TeSe3 (space group P4/mmm, tetragonal), uniaxially strained by -0.8% along [001]; DFT-PBEsol; volume: 24.0 Å³/atom
PbFBr (space group P4/nmm); DFT (LDA); volume: 21.0 Å³/atom [lab value: volume = 22.10 Å³/atom (diffraction)]
Al5InN6 (space group P4/mmm, tetragonal); DFT-PBEsol; volume: 9.2 Å³/atom
ReRu4Ir3 (space group P3m1, trigonal), biaxially strained by -1% in the (11-20) plane; DFT-PBEsol; volume: 13.6 Å³/atom
ordered ZnS0.5Se0.5 (space group P3m1, trigonal), biaxially strained by +1% in the (0001) plane; Stillinger-Weber (force field); volume: 21.7 Å³/atom
Bi4SbO4Br (space group C2/m, monoclinic); MACE-MPA-0 (machine-learned potential); volume: 20.5 Å³/atom
hexagonal-diamond Ge (space group P63/mmc); DFT-r2SCAN; volume: 22.8 Å³/atom [lab value: Ge (Fd-3m): volume = 22.63 Å³/atom (298 K, diffraction)]
VCd7Ge (space group Cmmm, orthorhombic); DFT-PBE; volume: 21.8 Å³/atom
NiSn2Sb2 (space group P-3m1, trigonal), P = 2 GPa; PET-MAD-S 1.6 (machine-learned potential); volume: 23.2 Å³/atom
W3ReS2Se6 (space group Pm), +1.5% biaxial strain in the (001) plane; GFN1-xTB (tight binding); volume: 18.6 Å³/atom
Cd3HgZn2Se6 (space group P3m1, trigonal), biaxially strained by +0.75% in the (0001) plane; DFT-PBE; volume: 28.0 Å³/atom
Sn2Ge3C7 (space group P3m1, trigonal); DFT-r2SCAN; volume: 12.8 Å³/atom
CuO (space group P42/mmc, tetragonal), biaxially strained by +0.8% in the (001) plane; DFT-PBE; volume: 11.4 Å³/atom [lab value: unstrained CuO (C2/c): volume = 10.13 Å³/atom (diffraction)]
ScBSe3 (space group I-4m2, tetragonal), biaxially strained by +3% in the (001) plane; PET-MAD-S 1.6 (machine-learned potential); volume: 21.6 Å³/atom
EuGe4Si2 (space group Cmcm, orthorhombic); PBE+U; volume: 21.6 Å³/atom
TiSn2Se6 (space group C2/m, monoclinic); r2SCAN+rVV10; volume: 25.3 Å³/atom